compound & space group & system & experiment & method & remark & atomic volume [Å^3/atom] \\
\hline
BaAgAlH₆ & F4̄3m & - & - & PET-MAD-S 1.6 (machine-learned potential) & - & 13.0 \\
LuAlB₂O₆ & R3̄ & (0001)-plane biaxial strain: +0.8% & - & DFT-HSE06 & - & 9.6 \\
Ag5Cu3 & Amm2 & -0.8% uniaxial strain along [010] & - & EAM (force field) & - & 15.4 \\
A15 V₃Au & - & under uniaxial strain of +0.5% in the [001] direction & unstrained V3Au (Pm-3m): volume = 15.57 Å³/atom (diffraction) & MS-PBEl & - & 14.2 \\
Nb₂MnRu₃ & P4/mmm & - & - & PET-OMat-S (machine-learned potential) & not the ground state & 15.5 \\
CoFe₃N₄ & Pmm2 & - & - & DFT-r2SCAN & - & 9.3 \\
Ti₂Ag & I4/mmm & under uniaxial strain of -1.5% in the [001] direction & - & DFT-PBEsol & - & 16.6 \\
Hf₄MnCu & P4/mmm & under uniaxial strain of +0.5% in the [100] direction & - & PET-OMat-S (machine-learned potential) & - & 18.3 \\